Computed values

GGA-PBEsol predicts that SiO2 (P1) (+0.5% biaxial strain in the (001) plane) has a d_max from Si to its first coordination shell of 1.653 angstrom and an out-of-plane strain normal to (001) of -0.537 %.
SCAN predicts that La2YTaO7 (Cmmm) has an average volume per atom of 14.6 Å³/atom.
GGA-PBE gives Fe2Co3Ni3 (Pmmm) (-1.2% uniaxial strain along [100]) a unit-cell parameter a of 3.485 angstrom, a lattice parameter b of 3.579 angstrom, a c lattice constant of 7.081 angstrom, a mass density of 8.736 g/cm3, an avg. NN distance rNN of 2.480 angstrom and a smallest first-neighbour distance of iron of 2.478 angstrom.
GGA-PBEsol gives BaFCl (P4/nmm) (+2.25% biaxial (001) strain at constant perpendicular cell length) (remark: doubtful) a total energy per atom referenced to zero strain of 6.038 meV per atom.
HSE06@PBE gives cubic perovskite lead metastannate a computed direct band gap of 3.830 eV. Experiment gives PbSnO3 (Fd-3m) a band gap of 2.8 eV (powder, UV-vis diffuse reflectance).
GGA-PBE gives Co6Pd14Sb7 (R-3) a magnetic moment per atom of 0.27 μ_B/atom.
PBE+D3(BJ) predicts that WVS4 (P-6m2) has an average volume per atom of 17.0 Å³/atom.
GGA-PBE predicts that CoPtNi6 (P4/mmm) has a mean density of states in a window of roughly ±0.2 eV centred on EF of 1.416 states/eV per atom, a spin polarisation near the Fermi level of -71.18 % and a highest spin moment of any atom of 1.835 μ_B.
optB88-vdW gives anatase-type zirconium oxide an electron effective mass of 0.63 m_e.
GGA-PBEsol gives BaLaInO4 (I4mm) an electron effective mass of 0.65 m_e.
GGA-PBEsol predicts that SnSiO4 (P21) (+3% biaxial strain in the (001) plane) (remark: doubtful) has a harmonic average of the effective mass of holes over crystal directions of 4.956 m_e.
SevenNet-l3i5 (machine-learned potential) predicts that Ga3PAsSb (P3m1) has a lowest zone-center optical phonon frequency (negative if imaginary) of 51.13 cm-1.
PW91 predicts that CsLiTaNbO6 (R3m) has a computed direct band gap of 2.674 eV.
revPBE predicts that dizirconium silicide (Zr2Si) (I4/mcm) has a mean density of states in a window of roughly ±0.2 eV centred on EF of 0.532 states/eV per atom.
SevenNet-0 (machine-learned potential) gives Ba3HfF10 (Pmmm) a lowest zone-center optical phonon frequency (negative if imaginary) of -85.02 cm-1.
GGA-PBEsol gives hcp iridium ((11-20)-plane biaxial strain: +1.5%) a mean density of states in a window of roughly ±0.2 eV centred on EF of 1.254 states/eV per atom.
rSCAN predicts that Co3Pt2Ni3 (P-4m2) ((001)-plane biaxial strain: +0.8%) has a magnetic moment per atom of 1.14 μ_B/atom.
r²SCAN predicts that cobalt (Co) (Fd-3m) has a lowest zone-center optical phonon frequency (negative if imaginary) of -45.75 cm-1.
PBE+D3(BJ) predicts that MoSSe (P-6m2) (ε_[11-20] = -1%, uniaxial) has an average volume per atom of 18.3 Å³/atom.
GGA-PBEsol gives Mg10ZnPb (P-62m) a mass density of 3.232 g/cm3, an avg. NN distance rNN of 3.064 angstrom, a unit-cell parameter a of 5.496 angstrom, a c lattice constant of 10.12 angstrom and an average distance from the Zn site to its 12 nearest neighbors of 3.098 angstrom.
HSE06@PBE predicts that wurtzite silicon carbide ((0001)-plane biaxial strain: -0.75%) has a computed Eg of 3.11 eV. Experiment gives unstrained SiC (2H, P63mc) a band gap of 3.2 eV.
GGA-PBE predicts that ZrTaC2 (R-3m) (-2% uniaxial strain along [0001]) has a computed Eg of 0.00 eV.
rigid-ion Morse (force field) predicts that MgZn4O5 (Cm) (-3.6% biaxial (100) strain at constant perpendicular cell length) has a total energy per atom referenced to zero strain of 33.92 meV per atom and a mean in-plane stress σ∥ (positive = tensile) of -13.92 GPa.
GGA-PBEsol gives TiVGe4 (F222) a d_max from V to its first coordination shell of 2.832 angstrom.